Co4Pd3Ni (space group Amm2), biaxial ε∥ = -2%, (001) plane; PET-OMat-S (machine-learned potential); volume 12 Å³/atom
MoAg (space group Cmmm), -1.6% biaxial strain in the (100) plane; DFT-PBE; volume 16 Å³/atom
WMoTe4, sheet, +1.6% biaxial strain in its plane; DFT-PBE (remark: doubtful: the k-points may have missed a band edge, or a crossing of bands); electron affinity 3.9 eV
PdAg3 (space group I4/mmm), +3% [001] uniaxial strain; DFT-PBEsol; density of states within about 0.2 eV of the Fermi level 0.305 states/eV per atom; mean Fermi velocity 9.616 10⁵ m/s
Fe2Co3Ni3 (space group Fmmm), -3% [010] uniaxial strain; DFT-PBEsol; magnetic moment 1.5 μB/atom
S (space group P3121); SevenNet-0 (machine-learned potential) (remark: doubtful: it relaxed to a cell whose proportions differ from the given one's by over 8%); volume 31 Å³/atom [experimental value: S (Fddd): volume 25.76 Å³/atom (298 K, diffraction)]
BeCd2HgSe4 (space group Pmm2); DFT-PBEsol; volume 25 Å³/atom
MnO (space group I-4m2); DFT (LDA); largest spin moment on one atom 3.308 μB [experimental value: MnO (phase not stated): ordered moment 4.58 μB (for Mn, type-II antiferromagnetic phase)]
Ge4SeSTe2 (space group P2/m); MACE-MPA-0 (machine-learned potential); lowest optical phonon at the zone centre (negative if imaginary) -96.93 cm⁻¹
Cs3LuBr6 (space group Fm-3m), at p = 1 GPa; PET-OMAD-S (machine-learned potential); volume 41 Å³/atom
wurtzite AlAs; TPSS (remark: without LO-TO splitting); highest zone-center phonon 355 cm-1 [experimental value: AlAs (zinc blende, F-43m): highest zone-centre phonon 363 cm⁻¹ (Raman)]
TaGaSi (space group P3212); DFT (r2SCAN); calculated band gap 0.0 eV
Mg2TlAlI8 (space group Cmmm); DFT-PBEsol; volume 37 Å³/atom
Nb3VCN3 (space group Pmm2), uniaxial strain ∥ [010]: +2%, transverse dimensions constant; DFT-PBE; mean distance to the nearest neighbour 2.150 Å; shortest distance from Nb to its first shell of neighbours 2.152 Å; longest distance from Nb to its first shell of neighbours 2.267 Å
Na2ZnHfO4 (space group C2/m), [010]–[100] shear strain: +3.6%; DFT-PBEsol; lowest optical phonon at the zone centre (negative if imaginary) 101.6 cm⁻¹
Sc2YLuO6 (space group Pm); MACE-MPA-0 (machine-learned potential); bulk modulus 147 GPa
tetragonal perovskite KNbO3, +1.6% [100] uniaxial strain; DFT-PBEsol (remark: without LO-TO splitting); highest zone-center phonon 568 cm-1 [experimental value: unstrained KNbO3 (orthorhombic perovskite, Amm2): highest zone-centre phonon 600 cm⁻¹ (ceramic, 300 K, Raman)]
GeTe (space group Ibam); rVV10; volume 37 Å³/atom [experimental value: GeTe (Fm-3m): volume 26.81 Å³/atom (diffraction)]
InScAsI (space group P-6m2), at 3 GPa; rev-vdW-DF2; calculated band gap 0.0 eV
WMoN2 (space group P-3m1); DFT-PBEsol; volume 10 Å³/atom
IrTe2 (space group P-3m1); rVV10; lowest optical phonon at the zone centre (negative if imaginary) 111.3 cm⁻¹
ZrSi4C3Ge2 (space group R3m); r2SCAN+rVV10 (remark: doubtful: it includes the strain energy of another functional's geometry); formation energy 0.0 eV/atom
MgCdCu2O4 (space group Pm); DFT-PBE; density of states within about 0.2 eV of the Fermi level 0.520 states/eV per atom; spin polarisation near the Fermi level -68.24 %; largest spin moment on one atom 0.617 μB
Al2ZrO5 (space group Cmcm); HSE03; calculated band gap 6.2 eV
Mo2Co (space group Fm-3m); DFT-PBE (remark: not the ground state; doubtful); magnetic moment 0.1 μB/atom
Si2AsP, two-dimensional crystal, isotropic in-plane strain of +4%; hybrid DFT (HSE06) (remark: doubtful); electron affinity 3.9 eV
LiMnBi2 (space group P4/nmm); PET-OMat-S (machine-learned potential) (remark: not the ground state); volume 25 Å³/atom
PbNi2O3 (space group Cmmm); MACE-MPA-0 (machine-learned potential) (remark: doubtful: it relaxed to a cell whose proportions differ from the given one's by over 8%); lowest optical phonon at the zone centre (negative if imaginary) -117.2 cm⁻¹
HfSn3Se8 (space group Pmmm); DFT-PBEsol (remark: doubtful); density of states within about 0.4 eV of the Fermi level 0.320 states/eV per atom
BeHgZn6S8 (space group P3m1); PET-MAD-S 1.6 (machine-learned potential); bulk modulus 74 GPa
ZnAg6Cl8 (space group Fm-3m); PET-OMat-S (machine-learned potential); shear modulus (Hill average) 4.95 GPa; Young's modulus (Hill average) 14.18 GPa; elastic constant C11 42.00 GPa; elastic constant C12 32.69 GPa; elastic constant C13 31.00 GPa; elastic constant C33 43.37 GPa
AuIn4 (space group Ccce); PET-OMAD-S (machine-learned potential); shear modulus (Hill average) 7.07 GPa; Young's modulus (Hill average) 20.32 GPa; Poisson's ratio (Hill average) 0.438; longitudinal speed of sound in a polycrystal 2.663 km/s; transverse speed of sound in a polycrystal 0.884 km/s; elastic Debye temperature 103.7 K